- trigonal ordered Si₁.₅Sn₀.₅C (space group No. 156): SevenNet-0 (machine-learned potential) incompressibility 71 GPa
- Ta2NbGe6 (space group C222), (001) surface, 13.5 Å film: PBEsol E_surf 2.1 J/m²
- SnSe₂, gallium on the tin site in a sheet, 1/12 substitution: rev-vdW-DF2 work function Φ 6.3 eV
- rhombohedral HfZrCN (space group No. 160), neutral carbon-on-nitrogen antisite defect, supercell size: 28 atoms, reference: pure elements: PET-OMat-S (machine-learned potential) E_f 1.7 eV
- Si5C3Ge2 (space group Cm): optB88-vdW (remark: doubtful: it includes the strain energy of another functional's geometry) ΔH_f 0.2 eV/atom
- Ge₂N₂O, (110)-oriented slab, ca. 9 Å thick, outermost nitrogen exchanged for antimony: r2SCAN ionisation energy 5.0 eV
- diamond (C), (1 1 1) face, H-terminated 8.2 Å slab: HSE06@PBE ionisation energy 4.3 eV
- monoclinic ordered PdGe₀.₂₅Si₀.₇₅ (space group No. 6): PET-OMat-S (machine-learned potential) G_H 48.24 GPa, aggregate Young's modulus Y (VRH) 129.5 GPa, highest zone-center phonon frequency of the computed cell 351.5 cm⁻¹
- orthorhombic Li₄SiCPN₃ (space group No. 38): PBEsol ΔH_f -0.4 eV/atom
- cassiterite (SnO₂), bismuth on the tin site, +3% biaxial strain in the (001) plane, 1/8 doping: MACE-MPA-0 (machine-learned potential) energy of substitution 2.3 eV
- orthorhombic ordered Ta₀.₅Nb₀.₅As₀.₅P₀.₅ (space group No. 44), (1 0 0) face, 10.2-Å-thick slab: PBE work function Φ 4.7 eV
- Mg2ZnSi2GeP6 (space group Cm): SevenNet-l3i5 (machine-learned potential) incompressibility 57 GPa
- cubic V₃MoCo₄Si₄ (space group No. 215), gallium on the silicon site (site 2 of 2), Ga doping level: 12.5%: PBE lattice parameter a 5.461 angstrom, mean dopant–neighbour distance over the 4 closest atoms 2.417 angstrom, ΔV/V (per-atom volumes) 0.615 %
- hexagonal Nb₂GaC (space group No. 194), (101̄0) face, 13.4-Å-thick slab: PBE average DOS within approximately ±0.2 eV of the Fermi level 0.524 states/eV per atom
- tetragonal YB₂C₂ (space group No. 127), sulfur on the boron site, 1/16 substitution: PBE (remark: doubtful: it includes the strain energy of another functional's geometry) energy of substitution 4.5 eV
- HfTi2ZrO8 (space group P422): PBEsol theoretical density 6.615 g/cm3, mean nearest-neighbor separation 1.917 angstrom, lattice parameter a 5.048 angstrom, lattice parameter c 4.861 angstrom, average distance from Hf to its 4 nearest neighbors 2.172 angstrom, average distance from Ti to its 4 nearest neighbors 1.864 angstrom
- CrCo, (110)-oriented slab, slab thickness ca. 9 Å, Miller indices {100} in the underlying cubic lattice, Nb substitution at the outermost Cr positions: PBE (remark: doubtful) work function Φ 3.8 eV
- hcp Pt, gallium substitutional, 1/36 substitution: PBEsol lattice parameter a 2.725 angstrom, lattice parameter c 4.691 angstrom, mean dopant–neighbour distance over the 12 closest atoms 2.746 angstrom, ΔV/V (per-atom volumes) -0.284 %
- triclinic CrTi₂ZrN₄ (space group No. 1), ruthenium on the titanium site (site 2 of 2), 1/8 substitution: PET-OMat-S (machine-learned potential) energy of substitution 4.4 eV
- YSc2In2N5 (space group R-3m), neutral In-on-Sc antisite, 30-atom cell: PBEsol average displacement of first-nearest-neighbor atoms away from the defect site 0.060 angstrom, maximum change in position of a host atom 0.085 angstrom
- tetragonal ordered Ge₀.₅Si₀.₅O₂ (space group No. 113), (1 0 0) face, 6.5-Å-thick slab: rigid-ion Morse (force field) E_surf 1.9 J/m²
- MnAlGe, (100)-oriented slab, ca. 10 Å thick, outermost manganese exchanged for iron: vdW-DF2 average DOS within approximately ±0.2 eV of the Fermi level 0.516 states/eV per atom, electron spin polarization in an energy window around E_F -16.12 %, highest spin magnetic moment among all atomic sites 2.404 μ_B
- orthorhombic Li₃Sb (space group No. 71): PET-OMAD-S+D3(BJ) (machine-learned potential) cell volume per atom 16 A^3/atom; vs measured: Li3Sb (Fm-3m): volume = 17.64 Å³/atom (diffraction)
- tetragonal SnSi₂Ge₃ (space group No. 119), (1 0 0) face, H-terminated 6.1 Å slab: HSE06 calculated direct band gap 1.745 eV
- PtPdGe2 (space group Pmc21), (010) surface, 6.1 Å film: PBEsol work function Φ 4.9 eV
- trigonal ordered Na₁.₅Li₁.₅Sb (space group No. 156), (112̄0) face, 10.1-Å-thick slab: HSE06@PBE electron affinity 2.5 eV
- orthorhombic Ca₂In₂O₅ (space group No. 46), tin on the indium site (4-fold site), 1/8 substitution: PBEsol (remark: doubtful: it includes the strain energy of another functional's geometry) energy of substitution 0.6 eV
- AlGa2B3N6 (space group Cm), (010) surface, 4.3 Å film: LDA calculated bandgap energy 0.6 eV
- delafossite PdCoO2 (space group R-3m), (11-20) surface, 5.7 Å film: PET-MAD-S 1.6 (machine-learned potential) E_surf 2.0 J/m²
- monoclinic AlCu (space group No. 12), (1 0 0) face, 7.6-Å-thick slab: LDA (remark: doubtful: it includes the strain energy of another functional's geometry) E_surf 1.5 J/m²
- trigonal ordered Mg₀.₅Zn₀.₅O (space group No. 156): PBEsol lattice parameter a 3.264 angstrom, lattice parameter c 10.29 angstrom
- monoclinic ordered Cs₀.₂₅Rb₀.₇₅BaI₃ (space group No. 6): PET-MAD-S 1.6 (machine-learned potential) incompressibility 12 GPa